crystal  symmetry  system  theory  remark  result  observed
GaAlNAs  P3m1  (112̄0) facet, 7.0 Å film  LDA  -  electron affinity 4.04 eV  -
TaSiC2  P3m1  Nb substituting for Ta (site 1 of 2), under +1.5% of biaxial strain in the (0001) plane (on the ordered crystal's own axes), 1 in 8  PBE  -  substitution energy 0.05 eV  -
FeNiB₂  Pmn2₁  -  revPBE  doubtful  density of states within about 0.2 eV of the Fermi level 0.274 states/eV per atom  -
AuCuSn₂  Pnnm  (010) facet, 10.9 Å film  rev-vdW-DF2  -  density of states within about 0.2 eV of the Fermi level 0.428 states/eV per atom  -
GeSb₂Se₄  R3m  -  PBE  doubtful: it includes the strain energy of another functional's geometry  formation energy -0.22 eV/atom  -
zinc tin antimonide (ZnSnSb₂)  P4̄m2  -  AM05  -  density of states within about 0.2 eV of the Fermi level 0.299 states/eV per atom; mean Fermi velocity 6.132 10⁵ m/s  -
AlGaO₃  R3c  -  PBEsol  -  highest zone-centre vibration of the computed cell 702.4 cm⁻¹  -
Ge₄Se₃Te  -  two-dimensional structure  WC  doubtful: the k-mesh, or the interpolation on it, may be too coarse  theoretical widest gap near the Fermi level 0.803 eV; theoretical gap between filled and empty levels 0.803 eV  -
1T-PtSe2  P-3m1  Cl substituting for Se, 1 in 18  r2SCAN+rVV10  doubtful: it includes the strain energy of another functional's geometry  substitution energy 0.31 eV  -
LaSeBr  Pnma  (010) surface, 6.8 Å film  PBE  -  mean distance to the nearest neighbour 2.933 Å; distance between the film's outermost nuclei 7.465 Å; shortest distance between two atoms 2.821 Å  -
lautite (CuAsS)  -  (010) facet, 5.6 Å film  r2SCAN  -  theoretical smallest direct gap 1.120 eV  -
NiAs-type vanadium monophosphide  P6₃/mmc  (101̄0) facet, 8.0 Å film  PBEsol  -  mean distance to the nearest neighbour 2.327 Å; distance between the film's outermost nuclei 7.179 Å; shortest distance between two atoms 2.285 Å  -
NbZrN2  P-6m2  O substituting for N, 1 in 18  PBEsol  -  density of states within about 0.4 eV of the Fermi level 0.373 states/eV per atom  -
TaNb₄N₅  Amm2  Zr replacing Nb (Zr_Nb) (site 1 of 4), 25% Zr  PBE  -  density of states within about 0.4 eV of the Fermi level 0.289 states/eV per atom  -
Y₂TaNbO₈  C2  P replacing O (P_O) (site 4 of 4), 1 in 16  PBEsol  -  lattice constant a 6.992 Å; lattice constant b 11.10 Å; lattice constant c 5.098 Å; mean distance from the doped site to its nearest neighbour 2.387 Å; change in volume per atom 4.027 %  -
Ta2NbC3  I4/mmm  (001) surface, 20.2 Å film  PBEsol  doubtful: it includes the strain energy of another functional's geometry  surface energy 1.80 J/m2  -
SnC  P63mc  neutral C vacancy (site 2 of 2), 32-atom cell  PBE  -  theoretical gap between filled and empty levels 0.000 eV  -
GeSi₅N₈  Pm  Sb replacing Si (Sb_Si) (site 5 of 5), 10% Sb  PBEsol  -  lattice constant a 7.723 Å; lattice constant b 3.005 Å; lattice constant c 7.679 Å; mean distance from the doped site to its 4 nearest neighbours 2.033 Å; change in volume per atom 3.928 %  -
Zr₂Se₃S  Cm  two-dimensional structure, 1 layer  PBE+D3(BJ)  -  electron affinity 5.23 eV  -
alpha-SnSe  Pnma  sheet, 3 layers  rev-vdW-DF2  doubtful  cleavage energy 0.46 J/m2  -
HfTi2N3  P-3m1  -  PBE  -  lattice constant a 3.094 Å; lattice constant c 7.486 Å  -
Ti2BC  P21/m  -  PBEsol  -  lattice constant a 4.469 Å; lattice constant b 3.050 Å; lattice constant c 6.172 Å; density 4.781 g/cm³; mean distance to the nearest neighbour 2.004 Å; β of the conventional cell 101.8 °  -
Mg3ZnCl8  P1  -  PBEsol  -  volume 27.8 Å³/atom  -
geikielite (magnesium titanium trioxide)  -  -  SevenNet-0 (machine-learned potential)  -  volume 10.5 Å³/atom  volume 10.25 Å³/atom (diffraction)